In experiments on GaAs (phase not stated), the band gap is 1.4 eV (cesiated surface).
Task: estimate the B3LYP result for wurtzite GaAs (P63mc).
Answer: computed VBM–CBM gap 1.69 eV

Q: What does WC give for Ti$_{2}$Ta$_{2}$NbCo$_{5}$ (P4/mmm) ((110) in-plane biaxial strain of -3%)?
A: The computed VBM–CBM gap is 0.00 eV.

Task: estimate the HSE06@PBE result for CdZnS2 (P3m1) (-3% biaxial strain in the (11-20) plane).
Answer: computed VBM–CBM gap 2.48 eV

In the lab, TiGe2 (Fddd) shows a band gap of 0 eV (metallic, no gap).
Task: estimate the r2SCAN+D3(BJ) result for TiGe$_{2}$ (Immm).
Answer: computed VBM–CBM gap 0.00 eV

When unstrained WO3 (P21/c) is measured, the band gap is 2.7 eV.
Q: What does r²SCAN give for monoclinic WO3 (P21/c) (+1% biaxial strain in the (001) plane)?
A: The computed VBM–CBM gap is 1.39 eV.

In the lab, CdS (F-43m) shows a band gap of 2.4 eV (sphalerite).
Q: What does PBE0 give for zinc blende CdS?
A: The computed VBM–CBM gap is 2.61 eV.

Q: What does GGA-PBE give for Na$_{2}$Be$_{3}$S$_{4}$ (P-6m2) ((0001) in-plane biaxial strain of -1.2%)?
A: The computed VBM–CBM gap is 2.39 eV.

Q: What does PBE0 give for ordered Mg$_{0.75}$Zn$_{0.25}$O (P3m1) ((11-20) in-plane biaxial strain of +1.5%)?
A: The computed VBM–CBM gap is 4.53 eV.

Experiment gives unstrained PtS2 (P-3m1) a band gap of 0.95 eV (layer-type structure).
Task: estimate the GFN1-xTB (tight binding) result for PtS$_{2}$ (P-3m1) (-0.5% axial strain in the [11-20] direction).
Answer: computed VBM–CBM gap 0.00 eV

Measurements on MoSSe (P3m1) find an optical gap of 1.78 eV (film, 1 layer, 0 K, photoluminescence of the neutral exciton).
Q: What does GGA-PBEsol give for MoSSe (P-6m2)?
A: The computed VBM–CBM gap is 0.64 eV.

Q: What does LAK give for Cs2AuAsCl6 (Fm-3m)?
A: The computed VBM–CBM gap is 0.33 eV.

Q: What does HSE06@PBE give for ordered GaSe$_{0.875}$S$_{0.125}$ (P3m1) ((0001) in-plane biaxial strain of -1.2%)?
A: The computed VBM–CBM gap is 1.81 eV.